triclinic TaSeBr [P-1, No. 2], spin-unpolarized
functional: r2SCAN
volume per atom: 25 A^3/atom

tetragonal PdRhLiAs [P4/nmm, No. 129]
functional: r2SCAN
volume per atom: 13 A^3/atom

cubic InRh2Li [Fm-3m, No. 225]
functional: r2SCAN
volume per atom: 15 A^3/atom

trigonal Hg2MoP2S2 [P-3m1, No. 164]
functional: r²SCAN+rVV10
volume per atom: 21 A^3/atom

tetragonal Pt4KBAs2 [P4/mmm, No. 123], spin-unpolarized
functional: r2SCAN
volume per atom: 19 A^3/atom

orthorhombic Ag2SeO4 (silver selenate) [Fddd, No. 70]
functional: r2SCAN
volume per atom: 15 A^3/atom
lab value: volume = 14.60 Å³/atom (diffraction)

hexagonal SnRhNb [P6_3/mmc, No. 194]
functional: PBE
volume per atom: 18 A^3/atom
lab value: SnRhNb (F-43m): volume = 19.21 Å³/atom (diffraction)

monoclinic TcVBr2Cl4 [C2, No. 5]
functional: r2SCAN
volume per atom: 26 A^3/atom